Computed values

cubic B₆Co₂₁Ge₂ [Fm-3m] | r²SCAN | mean atomic volume 10 Å³/atom
hexagonal Be₄O₇PbTi [P6₃mc] | r²SCAN | mean atomic volume 9 Å³/atom
hexagonal Cl₂N₂Zr₃ [P6₃/mmc] | r²SCAN | mean atomic volume 17 Å³/atom
hexagonal GaInO₃ | GGA-PBEsol | mean atomic volume 12 Å³/atom [experimental value: volume 11.42 Å³/atom (diffraction)]
rhombohedral As₂K₃Zn₂ [R-3m] | rev-vdW-DF2 | mean atomic volume 32 Å³/atom
tetragonal Al₂As₈Cd₃Sn₃ [P-42m] | r2SCAN+rVV10 | mean atomic volume 27 Å³/atom
orthorhombic As₂HgMg₂ [Ibca] | r²SCAN | mean atomic volume 24 Å³/atom
Mg4IrGeB2 [I4/mcm] | r²SCAN | mean atomic volume 15 Å³/atom
rhombohedral Co₃F₁₂Pb₂V [R3] | HSE | mean atomic volume 15 Å³/atom
orthorhombic LaN₂W [Pnma] | r²SCAN | mean atomic volume 14 Å³/atom
cubic AlCu₄Sc [F-43m] | r²SCAN | mean atomic volume 14 Å³/atom
monoclinic BC₁₅Si₁₆ [Pm], spin-unpolarized | r2SCANh | mean atomic volume 10 Å³/atom
monoclinic Cu₁₁O₁₈Sn₃Tl₄ [C2/m] | r2SCAN+U+rVV10 | mean atomic volume 14 Å³/atom
BaCaAgIO6 [Cm] | HSE | mean atomic volume 14 Å³/atom
hexagonal Cu₃SSe₂ [P6₃/mmc] | r2SCAN+rVV10 | mean atomic volume 18 Å³/atom
Nd6Ge2RuS14 [P3] | r²SCAN | mean atomic volume 22 Å³/atom